DFT results

BaSrZr2O6 in Cmmm by G0W0 with spin-orbit coupling → theoretical electronic band gap 5.23 eV
Hg2Mo2O7 in #2 by HSE06 → theoretical electronic band gap 3.03 eV
Y2HfO5 in Cmcm by HSE06+D3 → theoretical electronic band gap 5.87 eV
CuGa5Se8 in P-42m by DD-RSH-CAM with spin-orbit coupling → theoretical electronic band gap 1.86 eV
K5NbO5 in #57 by r²SCAN → theoretical electronic band gap 1.94 eV
V3O6(AsO4) in P-1 by r2SCAN+U → theoretical electronic band gap 2.59 eV
BiRhTe in #29 by HSE06 → theoretical electronic band gap 0.19 eV
Ru by r²SCAN → theoretical electronic band gap 0.00 eV [measured: band gap 0 eV (a metal, no gap)]